Computed values

When Au2 Cl3 Cs2 I3 (Fmm2) is calculated with HSE06@PBE, the calculated bandgap energy is 1.06 eV.
We ran DFT (LDA) on Co4 Nb1 Ti1 (F-43m) ((001) biaxial strain, ε = -1.5%) and found that its electronic density of states near the Fermi level (within about 0.2 eV) is 1.575 states/eV per atom and its maximum spin magnetic moment on a single atom is 0.001 μB.
We ran HSE06@PBE on Ge1 O8 Sn3 (Pmmm) ((001) biaxial strain, ε = -0.5%) and found that its calculated minimum direct energy gap is 2.654 eV.
When CdZn2O3 (Cm) (+1.5% shear strain between [100] and [010]) is calculated with DFT-r2SCAN, the mean nearest-neighbor separation is 2.005 angstrom, the shortest Cd nearest-neighbour distance is 2.169 angstrom and the longest Cd–neighbour distance in the first coordination sphere is 2.208 angstrom.
When Al1 As2 Ga1 (P3m1) is calculated with PET-OMat-S (machine-learned potential) (remark: without LO-TO splitting), the highest-frequency Γ mode without LO–TO splitting is 346 cm-1.
When S1 Se3 W2 (P3m1) (-1.5% [1-100] uniaxial strain, lateral dimensions fixed) is calculated with DFT-r2SCAN (remark: doubtful), the CBM effective mass is 0.45 m0.
In experiments on In (I4/mmm), the volume is 26.14 Å³/atom (diffraction). We ran rev-vdW-DF2 on hcp In (P63/mmc) and found that its average volume per atom is 27.5 Å³/atom.
We ran DFT (LDA) on C2 Co6 Ge1 Zn1 (P4/mmm) ((001) biaxial strain, ε = -0.8%) and found that its average volume per atom is 9.6 Å³/atom.